Computed values

* PrBi$_7$ (P4/nmm): r2SCAN (remark: 4f moments left out) net spin moment 0.0 μB per atom
* chromic arsenate (I4$_1$md): HSE06 net spin moment 0.0 μB per atom
* C$_2$NS$_2$Br$_3$ (P$\bar{1}$): r²SCAN+D4 net spin moment 0.0 μB per atom
* cubic Cs2LuAuBr6 (#225): r²SCAN+rVV10 net spin moment 0.0 μB per atom
* VMnCoAl (P4$_2$/mmc): PBE net spin moment 0.0 μB per atom
* Ag$_2$Te$_4$IBr (C2): r²SCAN+rVV10 net spin moment 0.0 μB per atom
* CaW$_2$O$_7$ (R$\bar{3}$m): PBE net spin moment 0.0 μB per atom
* Mn$_2$CoSn (Pmm2): PBE net spin moment 0.0 μB per atom; vs expt.: Mn2CoSn (F-43m): saturation moment per atom 0.745 μB (polycrystal, 5 K, SQUID)
* TiCuSi (Pnma): PBE net spin moment 0.0 μB per atom
* Mg$_2$ScAlTe$_5$ (P3m1): r2SCAN net spin moment 0.0 μB per atom
* Fe$_2$ZnN (P6$_3$/mmc): PBE net spin moment 0.0 μB per atom
* K$_4$H$_2$S (R$\bar{3}$m): r²SCAN+rVV10 net spin moment 0.0 μB per atom
* Na2CuPS4 (I-42m): r²SCAN+rVV10 net spin moment 0.0 μB per atom
* orthorhombic Gd2MnC4 (#23): r2SCAN net spin moment 1.8 μB per atom
* HfO2 (P42/nmc): HSE06 net spin moment 0.0 μB per atom
* NaFe(CN2)2 (Pnnm): r2SCAN net spin moment 0.0 μB per atom
* LaNiH$_8$ (P6$_3$/mmc): r2SCAN net spin moment 0.0 μB per atom
* MnCo2C (Cmcm): r2SCAN net spin moment 0.0 μB per atom
* Mn2Co3Sb2 (R3m): PBE net spin moment 1.3 μB per atom; vs expt.: Co1.5MnSb (alloy, L2_1/C1_b): saturation moment per atom 1.4 μB
* arsenic(V) chloride (I4$_1$/amd): r²SCAN+D3 net spin moment 0.0 μB per atom
* Cu$_2$NiFeO$_4$ (P2/m): r2SCAN (remark: the magnetic order is undecided) net spin moment 0.0 μB per atom
* ZnMn$_2$F$_6$ (C2/m): r2SCAN net spin moment 0.6 μB per atom
* PdSn$_4$ (Ccce): PBE net spin moment 0.0 μB per atom
* potassium hexafluoroprotactinate(V) (R3): r2SCAN net spin moment 0.0 μB per atom